How well do first-principles methods describe SmAlO3 (Pnma)?

Formation energy. Calculations give -3.458 eV/atom with PBE0, -3.596 eV/atom with vdW-DF2, -3.379 eV/atom with DFT (PBEsol), -3.564 eV/atom with HSE06+D3, -3.648 eV/atom with r²SCANh, -3.432 eV/atom with HSE06 hybrid DFT, -3.364 eV/atom with PBE+D3, -3.701 eV/atom with r²SCAN0, -3.248 eV/atom with DFT (PBE), -3.67 eV/atom with r²SCAN+D3, -3.301 eV/atom with BEEF-vdW, -3.692 eV/atom with DFT-LDA, -3.406 eV/atom with MS2 and -3.483 eV/atom with rVV10. In the lab it is -1790 kJ/mol, or -3.7104 eV/atom (formation enthalpy, perovskite, 298 K).

Volume. Calculations give 10.42 Å³/atom with HSE06 hybrid DFT, 10.81 Å³/atom with BEEF-vdW, 10.44 Å³/atom with r2SCAN meta-GGA, 10.35 Å³/atom with MS2, 10.75 Å³/atom with DFT (PBE), 10.19 Å³/atom with HSEsol, 10.37 Å³/atom with r²SCANh, 10.4 Å³/atom with DFT (PBEsol), 10.09 Å³/atom with DFT-LDA, 10.37 Å³/atom with r²SCAN+D4, 10.42 Å³/atom with PBE0, 10.5 Å³/atom with vdW-DF3-opt2, 10.48 Å³/atom with revTPSS and 11.23 Å³/atom with vdW-DF2. Experiment gives 10.46 Å³/atom (diffraction).